Crystal & Space group & System & Functional & Remark & Result & experimental value \\
\hline
Sn$_3$SiS$_4$Se$_4$ & - & freestanding sheet & PBE & doubtful & E$_{vac}$ − E$_{CBM}$ 5.61 eV & - \\
In$_8$P$_3$NAs$_4$ & R3m & - & PET-OMAD-S (machine-learned potential) & - & formation energy per atom -0.11 eV per atom & - \\
V$_2$TaNbO$_8$ & C222 & - & PBEsol & - & near-Fermi-level density of states (DOS, window half-width ≈ 0.4 eV) 0.521 states/eV per atom; spin polarization near E$_F$ 89.52 %; largest atomic spin magnetic moment 1.707 μB; enthalpy of mixing ΔH$_{mix}$ from the I$\bar{4}$m2 end members VNbO$_4$ and VTaO$_4$ 1.222 meV/atom & - \\
Cu3Au-type MnNi$_3$ & - & $\mathrm{Al_{Ni}}$, Al doping level: 4.17% & PBEsol & doubtful & near-Fermi-level density of states (DOS, window half-width ≈ 0.4 eV) 0.907 states/eV per atom; spin polarization near E$_F$ 19.51 % & - \\
CoNiB$_2$ & C2/m & (100) surface plane, film 3.6 angstroms in thickness & PBEsol & - & near-Fermi-level density of states (DOS, window half-width ≈ 0.2 eV) 0.600 states/eV per atom & - \\
RuNiSi$_4$ & P4/mmm & (101) surface plane, film 9.6 angstroms in thickness & PBE & - & average nearest-neighbor distance 2.350 Å; film thickness (nucleus to nucleus) 7.761 Å; shortest interatomic distance d$_{min}$ 2.299 Å & - \\
InPb$_4$Te$_5$ & I4/mmm & (110) surface plane, film 9.6 angstroms in thickness & PBEsol & - & average nearest-neighbor distance 3.102 Å; film thickness (nucleus to nucleus) 6.446 Å; shortest interatomic distance d$_{min}$ 2.963 Å & - \\
AlSb & - & neutral $\mathrm{V_{Sb}}$, 32-atom simulation cell, Sb-rich chemical potentials & PBE & - & energy of formation 3.74 eV & - \\
TiInO$_3$ & R3c & - & PBE+rVV10L & doubtful: it includes the strain energy of another functional's geometry & formation energy per atom -2.23 eV per atom & - \\
Eu$_2$GaAl$_3$ & R$\bar{3}$m & - & PBEsol & - & cell parameter a 5.575 Å; c lattice constant 13.79 Å & - \\
Li$_4$MoFe$_3$P$_4$ & Amm2 & neutral $\mathrm{V_{Li}}$ (next to 4 Fe and 5 P), calculated in a cell of 24 atoms & PBE & - & near-Fermi-level density of states (DOS, window half-width ≈ 0.4 eV) 0.537 states/eV per atom; spin polarization near E$_F$ -32.08 %; net μ$_{spin}$ per cell 6.33 μB; largest atomic spin magnetic moment 1.457 μB & - \\
L12 Ni3Fe & Pm-3m & - & PBE & - & near-Fermi-level density of states (DOS, window half-width ≈ 0.2 eV) 0.766 states/eV per atom; spin polarization near E$_F$ -60.83 %; largest atomic spin magnetic moment 2.899 μB & ordered moment = 2.75 μB (for Fe, neutron diffraction) \\
orthorhombic PtSi & Pnma & (001) surface, 11.8 Å film & PBE & - & electron work function 4.70 eV & PtSi (Pnma): work function = 5.4 eV (approximate mid-value of reported values) \\
InGa$_2$P$_2$Bi & P3m1 & - & PBEsol & - & near-Fermi-level density of states (DOS, window half-width ≈ 0.4 eV) 0.099 states/eV per atom & - \\
HfWO$_4$ & Cmmm & (010) surface plane, film 6.9 angstroms in thickness & WC & - & electron work function 3.46 eV & - \\
WMoGeSi3 & Amm2 & (010) surface, 4.6 Å film & WC & doubtful: it includes the strain energy of another functional's geometry & surface energy γ 2.21 J/m^2 & - \\
Cd$_2$ZnS$_2$Se & I$\bar{4}$m2 & (100) surface plane, film 6.1 angstroms in thickness & r²SCAN & - & ionization energy 5.83 eV & - \\
fluorite-type CoSi$_2$ & Fm$\bar{3}$m & - & PBE & - & near-Fermi-level density of states (DOS, window half-width ≈ 0.4 eV) 0.343 states/eV per atom; shear modulus (VRH average) 74.04 GPa; Hill Young's modulus E$_H$ 195.4 GPa; elastic stiffness c11 248.3 GPa; elastic stiffness c12 146.2 GPa; elastic stiffness c44 94.99 GPa & Young's modulus = 160 GPa, C11 = 225 GPa (single crystal, 298 K, ultrasonic), C12 = 138 GPa (single crystal, 298 K, ultrasonic), C44 = 84 GPa (single crystal, 298 K, ultrasonic) \\
GeSb$_2$Se$_2$Te$_2$ & R3m & - & LDA & doubtful: it includes the strain energy of another functional's geometry & formation energy per atom -0.17 eV per atom & - \\
VSe & P63/mmc & (11-20) surface, 7.3 Å film & PBEsol & not the ground state & surface energy γ 0.82 J/m^2 & - \\
InGa$_4$Sb$_5$ & R3m & (11$\bar{2}$0) surface plane, film 6.7 angstroms in thickness & PBE & - & calculated minimum direct energy gap 0.535 eV & - \\
LaYO$_3$ & P3m1 & - & PBEsol & - & cell parameter a 3.782 Å; c lattice constant 5.917 Å & - \\
rock-salt LaTe & Fm-3m & (001) surface, 13.0 Å film & PBE & - & near-Fermi-level density of states (DOS, window half-width ≈ 0.2 eV) 0.766 states/eV per atom & - \\
CuCrS2 & R3m & (11-20) surface, 5.2 Å film & PBEsol & - & electron work function 4.99 eV & - \\